| Formula | Symmetry | Case | experiment | Method | Remark | Result |
|---|---|---|---|---|---|---|
| GeSiTi(010) surface | Fdd2 | 4.3 Å slab | - | DFT (PBEsol) | - | E_surf 1.77 J m⁻² |
| CCs₂GeS(11-20) surface | P-6m2 | 5.3 Å slab | - | PBE+D3(BJ) | doubtful: it includes the strain energy of another functional's geometry | E_surf -0.42 J m⁻² |
| orthorhombic CrI₂ | - | nanosheet, layer count 4 | - | r2SCAN+rVV10 | - | maximum spin magnetic moment on a single atom 3.838 μ_B |
| chloromagnesite (Cl₂Mg) | - | - | formation enthalpy = -641.7 kJ/mol (298 K, reviewed thermochemical data) | PET-OMat-S+D3(BJ) (machine-learned potential) | - | heat of formation -2.15 eV atom⁻¹ |
| rock-salt SrTe | Fm-3m | (110) surface, 11.9 Å film | - | DFT (PBE) | - | average nearest-neighbor distance ⟨dNN⟩ 3.289 Å; slab thickness between the outermost nuclei 9.616 Å; shortest nearest-neighbor distance 3.222 Å |
| PtTe₂ | - | substitutional In on the Pt site (In_{Pt}) in a sheet, doped with 14.3% indium | - | DFT (PBEsol) | - | electron work function 4.94 eV |
| 4H diamond (C) | - | (0001) facet, film thickness: 16.5 Å, termination: H | - | MACE-MPA-0 (machine-learned potential) | - | γ (relative to bulk and molecular H₂) -1.808 J m⁻² |
| F₄Li₂Mn | Cmmm | neutral vacant Mn site (Va_{Mn}), 28-atom simulation cell, with respect to the elemental phases | - | DFT (PBEsol) | - | ΔEf 2.58 eV |